Formula	Symmetry	System	Functional	Remark	Result	experimental value
Cd12Zn3NiTe16	Fmm2	-	r2SCAN+rVV10	-	calculated density 5.79 g/cm^3; formation energy ΔEcp relative to the most competing phases 32 meV atom⁻¹; cohesion energy 2.53 eV/atom	-
LaSc7Cr8Te8O48	P-1	-	r2SCAN+U	-	calculated density 5.35 g/cm^3; formation energy ΔEcp relative to the most competing phases 33 meV atom⁻¹	-
columbite-type SnO2	-	-	r2SCAN	-	calculated bandgap energy 2.07 eV	SnO2 (Pbcn): band gap 3.74 eV (film, optical transmission)
Sc2Au2Tl	P4/mbm	-	r2SCAN+rVV10	-	magnetic moment per atom 0.00 μB/atom	-
Pt13B2	P-1	C_{i}	r2SCAN	-	C–host binding energy for a single guest atom -1.54 eV; ΔV_rel(C_i) 6.3 Å³; difference in total cell magnetic moment (with minus without one interstitial C atom) 0.00 μB	-
Y4Zn3In (01-18) surface	R-3m	-	r2SCAN	-	surface energy γ 1.14 J/m²	-
ZrTaSi	I4/mmm	-	PBEsol	-	magnetic moment per atom 0.00 μB/atom	-
Ruddlesden-Popper Sr2TiO4	-	-	r2SCAN	no self-trapped carrier was found	stabilization energy due to electron self-trapping 0.00 eV; self-trapping energy of a metal- or metalloid-centered electron polaron 0.00 eV	-
galena (PbS)	Fm-3m	-	HSE06+D3	-	calculated bandgap energy 0.64 eV	band gap 0.41 eV (powder, diffuse reflectance)
Hf15PtC8N8 (001) surface	P1	-	r2SCAN	-	surface energy γ 1.99 J/m²	-
PdGa7Rh8F48	P-1	-	r2SCAN0	-	ΔEf -2.43 eV/atom	-
MgBeO2	I-42d	(101) surface	r2SCAN	-	surface energy γ 1.63 J/m²	-
HfRh2Au	P4/mmm	-	r2SCAN	-	shear modulus 105 GPa; modulus of elasticity in tension 272 GPa	-
Cu6Sn5	C2/c	-	LDA	-	calculated density 8.76 g/cm^3; formation energy ΔEcp relative to the most competing phases 11 meV atom⁻¹; electronic DOS g(EF) 0.32 per eV per atom	Cu6Sn5 (phase not stated): density 8.28 g/cm³ (298 K)
InAlBi2	P-4m2	(112) surface	r2SCAN+rVV10	-	surface energy γ 0.49 J/m²	-
Sc3AsSe2	Immm	-	r2SCAN+rVV10	-	shear modulus 55 GPa; modulus of elasticity in tension 136 GPa	-
Zn2Ti3O8	P6_3mc	Co_{i}	r2SCAN, against HSE06's band edges	-	defect donor level below the conduction band edge 0.60 eV; energy of the defect's acceptor level (E_VBM = 0) 3.97 eV; depth of the defect's deepest level from the nearer band edge 2.00 eV	-
Sc2MgGa2	P4/mbm	-	r2SCAN	-	calculated density 4.24 g/cm^3; formation energy ΔEcp relative to the most competing phases -8 meV atom⁻¹; cohesion energy 3.66 eV/atom; electronic DOS g(EF) 0.60 per eV per atom	-
Cs4SCl2	I4_1/amd	-	r2SCAN+rVV10	-	ΔEf -1.82 eV/atom	-
In3Te2 (01-12) surface	R-3m	-	RPBE	-	vacuum work function 4.14 eV	-
Al5C3N	P6_3/mmc	Cl_{i}	the study of a defect (r2SCAN, against HSE06's band edges, with one trapped carrier's self-interaction removed)	-	defect formation energy at mid-gap under the most favorable growth conditions 7.07 eV; ΔEf of the interstitial (EF at mid-gap, μ of the pure element) 4.82 eV	-
zinc-blende MgSe	F-43m	-	r2SCAN	-	calculated density 3.26 g/cm^3; formation energy ΔEcp relative to the most competing phases 5 meV atom⁻¹; cohesion energy 3.59 eV/atom	MgSe (halite type, Fm-3m): density 4.27 g/cm³; MgSe (phase not stated): cohesive energy 662 kJ/mol (heats of formation)
HfPt2	Cmcm	-	r2SCAN+rVV10	-	shear modulus 64 GPa; modulus of elasticity in tension 175 GPa	-
rock-salt LaS	Fm-3m	(100) surface	r2SCAN	-	vacuum work function 2.07 eV	LaS (phase not stated): work function 3.73 eV (1500 K, thermionic emission)